Calculated properties

CeRu2Si2 [I4/mmm] by r²SCAN0 -> lattice constant a 4.204 Å, lattice constant c 9.814 Å [observed: a = 4.185, c = 9.794 Å (diffraction)]
hexagonal MnPtGa [P6_3/mmc] by B3LYP -> lattice constant a 4.403 Å, lattice constant c 5.775 Å [observed: a = 4.328, c = 5.576 Å (diffraction)]
BaSnS2 [P21/c] by vdW-DF2 (remark: it relaxed far from the starting structure) -> lattice constant a 6.355 Å, lattice constant b 12.878 Å, lattice constant c 6.454 Å, cell angle β 92.56 degrees [observed: a = 6.092, b = 12.162, c = 6.246 Å (monoclinic, P21/c setting, powder XRD, on the paper's own axes)]
cubic lanthana [Ia-3] by LAK -> lattice constant a 11.477 Å [observed: a = 11.4 Å (C-type (cubic Mn2O3 type))]
iron oxychloride (FeOCl) [Pmmn] by DFT (LDA) -> lattice constant a 3.073 Å, lattice constant b 3.634 Å, lattice constant c 7.107 Å [observed: a = 3.79 Å (on the paper's own axes)]
orthorhombic lanthanum gallate by HSEsol -> lattice constant a 5.451 Å, lattice constant b 7.705 Å, lattice constant c 5.469 Å [observed: a = 5.492 Å (295 K, diffraction, on the paper's own axes)]
dinickel boride (Ni2B) [I4/mcm] by r²SCANh -> lattice constant a 4.896 Å, lattice constant c 4.227 Å [observed: a = 4.993, c = 4.249 Å (CuAl2 type)]
9R-BaRuO3 [R-3m] by DFT-r2SCAN -> lattice constant a 5.771 Å, lattice constant c 21.549 Å [observed: a = 5.747, c = 21.602 Å (9R)]